Formula & Symmetry & Functional & Result & lab value \\
\hline
Li7Al & Im-3m & DFT (PBE) & V/N 17.9 A^3/atom & - \\
Cd₄Na₂S₅ & P3m1 & r2SCANh & theoretical E_g (direct) 2.10 eV; ρ 4.15 g cm⁻³; energy above the convex hull of competing phases 35 meV/atom & - \\
VTlNa₂O₄ & I4̄2m & r2SCAN meta-GGA & V/N 15.4 A^3/atom & - \\
CuGa3As2Te2 & P-4m2 & r2SCAN+rVV10 & theoretical VBM–CBM gap 0.40 eV & - \\
L21 AlVCo₂ & - & r2SCAN+rVV10 & theoretical VBM–CBM gap 0.00 eV & - \\
iron sesquioxide (Fe₂O₃) & C2/m & DFT (PBE) & ρ 4.84 g cm⁻³; energy above the convex hull of competing phases 10 meV/atom; E_coh per atom 5.11 eV/atom & Fe2O3 (R-3c): cohesive energy 2403.8 kJ/mol, or 4.9827 eV per atom (atomization enthalpy from thermochemical formation enthalpies); Fe2O3 (α, R-3c): density 5.24 g/cm³ (mineral) \\
pilsenite (Bi4Te3) & R-3m & r2SCAN+rVV10 & E_form -0.20 eV/atom & - \\
CdCa₂P₂ & Cmc2₁ & HSE06 hybrid DFT & theoretical VBM–CBM gap 2.02 eV & optical gap 1.98 eV (at an unstated temperature, by optical measurements) \\